DFT-r2SCAN gives NO3TaTi3 in Pmm2 a V/N of 10.5 Å³/atom. HSE06+D3 predicts that BrCl15Mn16O48 in Pm has a V/N of 17.8 Å³/atom. DFT-r2SCAN gives HfScSi2 in Amm2 a V/N of 17.4 Å³/atom. HSEsol predicts that LiCuO2 in C2/m has a V/N of 9.0 Å³/atom. DFT-r2SCAN predicts that AuEr2 in Pnma has a V/N of 25.1 Å³/atom. DFT-r2SCAN predicts that Al9Cu3Pd4 in P-3m1 has a V/N of 14.8 Å³/atom. r2SCAN+rVV10 predicts that Ac5NaSe8 in I-4 has a V/N of 29.0 Å³/atom. DFT-r2SCAN predicts that HfO4Pt in Cmmm has a V/N of 11.8 Å³/atom. DFT-r2SCAN predicts that AlB2-type B2U has a V/N of 11.1 Å³/atom. Experimentally, B2U (P6/mmm) has a volume of 11.28 Å³/atom (diffraction). DFT-HSE06 predicts that InAs2O6 in P21/c has a V/N of 14.8 Å³/atom. r2SCAN+rVV10 predicts that RbNa3O2 in R-3m has a V/N of 17.0 Å³/atom. r2SCAN+D4 predicts that MoS in P63/m has a V/N of 20.5 Å³/atom. DFT-r2SCAN predicts that AcBa2In2O10Ra2Sn in P4/mmm (spin-unpolarized) has a V/N of 17.4 Å³/atom. r2SCAN+rVV10 gives Al13AsP10Se3 in P3 a V/N of 21.4 Å³/atom. DFT-r2SCAN predicts that O4PbZr in Pc has a V/N of 12.6 Å³/atom. DFT-r2SCAN gives Al3C3Hf2NaSb2 in P63/mmc a V/N of 16.0 Å³/atom. r2SCAN+U predicts that Ni7O8 in Fm-3m has a V/N of 9.5 Å³/atom. DFT-r2SCAN predicts that La2ZnO4 in I4/mmm has a V/N of 14.6 Å³/atom. DFT-r2SCAN gives Ga2KMo6N9 in P-6 a V/N of 12.4 Å³/atom. r2SCAN+rVV10 gives Ag9Te4 in I4122 a V/N of 22.8 Å³/atom. r2SCAN+U predicts that Hf3O24RaV8 in P-1 has a V/N of 14.1 Å³/atom. r2SCAN+rVV10 predicts that BaO3Ta in Pm-3m has a V/N of 13.6 Å³/atom. DFT-r2SCAN predicts that RbCuSi2 in Fd-3m has a V/N of 23.8 Å³/atom. DFT-r2SCAN predicts that CsIr2O6Ru in Cmcm has a V/N of 17.3 Å³/atom.